compound	symmetry	method	remark	result	lab value
cesium tetrachlorocuprate (Cs2CuCl4)	Pnma, no. 62	r2SCAN+rVV10	-	spin moment of Cu 0.58 μB	-
chalcopyrite silver indium telluride	-	PBEsol	-	volume 33.0 Å³ per atom	volume 33.02 Å³/atom (diffraction)
TiAu2	I4/mmm, no. 139	revPBE	in its own antiferromagnetic order	net magnetic moment 0.00 μB per atom	-
C15 HfZn2	-	MS2	-	volume 15.6 Å³ per atom	volume 16.34 Å³/atom (diffraction)
CsHoZnTe3	Cmcm, no. 63	HSEsol	-	formation energy -1.28 eV per atom	-
bixbyite indium oxide	Ia-3, no. 206	revTPSS	-	bulk modulus 156 GPa	bulk modulus 184 GPa (powder, synchrotron XRD in diamond anvil cell at room temperature)
cristobalite-like boron phosphate	-	r2SCAN	-	calculated least direct gap 8.48 eV	-
BaV2O5(SeO3)	Pnma	revPBE+D3	-	calculated least direct gap 1.93 eV	band gap 2.13 eV (powder, UV-vis diffuse reflectance)
β-sodium borohydride	P4_2/nmc, no. 137	HSEsol	-	bulk modulus 22 GPa	bulk modulus 22.2 GPa (tetragonal)
YAG (YAG)	-	r2SCAN0	-	formation energy -3.65 eV per atom	formation enthalpy -7177 kJ/mol (298 K, calorimetry)
cubic GaMo4S8	-	HSE06+D3	-	spin moment of Mo 0.17 μB	-
YGa2	P6/mmm, no. 191	PBEsol	-	volume 20.2 Å³ per atom	volume 21.05 Å³/atom (diffraction)
aluminate sodalite Ca4Al6WO16	I-43m, no. 217	HSE06+D3	D3 may have made this false	calculated band gap 5.68 eV	-
LiMgVO4	Cmcm	r2SCANh	-	calculated least direct gap 4.94 eV	band gap 3.43 eV (powder, UV-Vis diffuse reflectance)
chalcostibite copper antimony disulfide	Pnma, no. 62	AM05	-	lattice constant a 6.025 Å; lattice constant b 3.774 Å; lattice constant c 14.163 Å	a = 6.016, b = 3.797, c = 14.499 Å (diffraction, on the paper's own axes)
hexagonal close-packed magnesium	-	r2SCAN+D3	without LO-TO splitting	highest zone-center phonon frequency 275 cm⁻¹	highest zone-centre phonon 7.23 THz (hcp, 290 K, Γ3+ mode, from force-constant fit to measured phonon data)
europium(II) fluoride (EuF2)	Fm-3m, no. 225	revPBE+D3	-	elastic constant C33 107 GPa; elastic constant C44 25.0 GPa; elastic constant C66 25.0 GPa	C44 29.91 GPa (single crystal)
K2AgVS4	Fddd, no. 70	optB88-vdW	-	lattice constant a 5.800 Å; lattice constant b 12.823 Å; lattice constant c 21.977 Å	a = 5.807, b = 12.939, c = 22.296 Å (diffraction, on the paper's own axes)
Ca3ZrSi2O9	P2_1/c, no. 14	revPBE	-	electronic permittivity 3.25	-
RbCu2VS4	Ama2, no. 40	HSE06	-	lattice constant a 7.531 Å; lattice constant b 18.595 Å; lattice constant c 5.444 Å	a = 7.382, b = 18.187, c = 5.413 Å (293 K, diffraction, on the paper's own axes)
Cs2AgF4	Cmce	vdW-DF-cx	-	spin moment of Ag 0.43 μB	-
Ca3Fe2Si3O12	Ia-3d, no. 230	PBE0	-	calculated band gap 4.77 eV	-
perovskite gadolinium manganite	-	LAK	-	lattice constant a 5.915 Å; lattice constant b 7.506 Å; lattice constant c 5.394 Å	a = 5.866, b = 7.431, c = 5.318 Å (diffraction, on the paper's own axes)
skutterudite cobalt triarsenide	Im-3, no. 204	B3LYP	-	isotropic shear modulus 90.9 GPa; isotropic Young's modulus 211 GPa; isotropic Poisson's ratio 0.162; elastic constant C11 241 GPa; elastic constant C12 35.9 GPa; elastic constant C13 35.9 GPa	-